DFT results

| compound | space group | system | method | volume [Å³ per atom] | experiment |
|---|---|---|---|---|---|
| Cr3BeO6 | No. 31 | - | r2SCAN+U | 9.3 | - |
| CuRbCsP | No. 40 | - | r2SCAN | 31.3 | - |
| Pt3K2S4 | No. 69 | - | HSE06 | 24.5 | - |
| ZrMn5Si8O24 | No. 3 | - | r2SCAN+U+rVV10 | 11.4 | - |
| Cd2RhH | No. 123 | - | r2SCAN | 17.2 | - |
| CrAl2S4 | No. 132 | - | r2SCAN+rVV10 | 21.9 | - |
| ScBiSe3 | No. 62 | - | PBE | 25.2 | - |
| Al4La3B12 | No. 123 | - | PBE | 13.0 | - |
| Tl2MnTe2O6 | No. 166 | - | r2SCAN | 18.0 | - |
| C2N2S4 | No. 5 | - | r2SCAN+D4 | 22.1 | - |
| praseodymium oxyselenide | No. 164 | non-spin-polarized | PBE | 20.4 | Pr2O2Se (P-3m1): volume 19.66 Å³/atom (diffraction) |
| UMn6Sn6 | P6/mmm | - | r2SCAN+rVV10 | 19.4 | - |